At the B3LYP level, tetragonal GeS2 (germanium disulfide) in P4_2/nmc shows a calculated smallest direct gap of 2.687 eV.
As measured, Fe (Im-3m) has a shear modulus of 81 GPa (bcc), a Young's modulus of 206 GPa (commercially pure) and a C11 of 234 GPa (single crystal, 300 K). According to DFT (PBE), bcc iron has a density of states within about 0.2 eV of the Fermi level of 0.959 states/eV per atom, a mean Fermi velocity of 3.995 10⁵ m/s, a spin polarisation near the Fermi level of 47.32 %, a shear modulus (Hill average) of 86.46 GPa, a Young's modulus (Hill average) of 225.4 GPa and an elastic constant C11 of 277.7 GPa.
According to MACE-MPA-0 (machine-learned potential), rhombohedral B2CdHfO6 in R-3 ((0001) in-plane biaxial strain of +1.6%) has an energy relative to the unstrained cell of 4.892 meV/atom and a mean in-plane stress, positive in tension of 4.340 GPa.
At the SevenNet-l3i5 (machine-learned potential) level, monoclinic Ag7InO4 in C2/m (remark: doubtful: it relaxed to a cell whose proportions differ from the given one's by over 8%) shows a formation energy of -0.14 eV/atom.
According to DFT (PBEsol), an ultrathin sheet of Hf2PTe2 has a work function of 4.91 eV.
At the PBE+D3(BJ) level, tetragonal CaHMgN in I4_1md ((100) in-plane biaxial strain of -0.75%) shows an energy relative to the unstrained cell of 0.836 meV/atom and a mean in-plane stress, positive in tension of -1.265 GPa.
According to AM05, TaNbC2 in R-3m (at 6 GPa) has a density of states within about 0.2 eV of the Fermi level of 0.327 states/eV per atom and a mean Fermi velocity of 7.611 10⁵ m/s.
According to PBEsol+D3(BJ), AuAg3In2 in P-6m2 (+1.2% biaxial strain in the (0001) plane) has a density of states within about 0.2 eV of the Fermi level of 0.225 states/eV per atom.
At the PBEsol+U level, monoclinic AsCd2O7V in C2/m (C2/m configuration, 100% heteroatomic pairs) (remark: doubtful: it includes the strain energy of another functional's geometry) shows an energy relative to the Cm order of 0.287 meV/atom.
At the DFT (PBEsol) level, cubic HfO6PbSrZr in F-43m (remark: without LO-TO splitting) shows a highest zone-center phonon of 855 cm-1.
As measured, GaAl2N3 (alloy, P63mc) has a band gap of 4.87 eV (film, optical transmittance and reflectance). According to GW (G0W0 from PBE), GaAl2N3 in P3m1 (+0.75% biaxial strain in the (10-10) plane) has a calculated smallest direct gap of 4.269 eV.
At the optB88-vdW level, tetragonal CN3Nb2Ta2 in I4/mmm shows a density of states within about 0.2 eV of the Fermi level of 0.472 states/eV per atom.